Crystal	Space group	System	Theory	Remark	Result	experimental value
antiperovskite Mg3AsN	Pm-3m, #221	-	r2SCAN+rVV10	-	net spin moment 0.00 μB per atom	-
Hf5Pb3	P63/mcm, #193	-	r²SCAN	-	net spin moment 0.00 μB per atom	-
Ca7CdHf12O32	Cm, #8	-	HSE	-	calculated energy gap including spin-orbit interaction 5.81 eV	-
ScFeB4	Pbam, #55	phosphorus at an interstitial site	r²SCAN	with one B atom pushed out of its site, with the framework broken	P–host binding energy for a single guest atom -5.14 eV	-
pyrochlore-type La2Zr2O7	-	-	r²SCAN	-	modulus of rigidity 89 GPa; Young's modulus 228 GPa	shear modulus = 94.2 GPa (pyrochlore, ceramic, 298 K, fully dense value, ultrasonic pulse-echo), Young's modulus = 236.2 GPa (polycrystal, 95.5% dense, pulse-echo)
Bi4Ti3O12	Cc, #9	-	r²SCAN	-	bulk modulus K 83 GPa	-
ytterbium aluminium garnet (Yb3Al5O12)	-	-	HSE	-	calculated bandgap 5.06 eV	-
monoclinic AlNbO4	-	start: r²SCAN	G₀W₀@r2SCAN	-	smallest direct quasiparticle gap from G0W0 on top of r2SCAN 6.28 eV; smallest vertical gap minus band gap by single-shot GW on r2SCAN orbitals 0.22 eV	-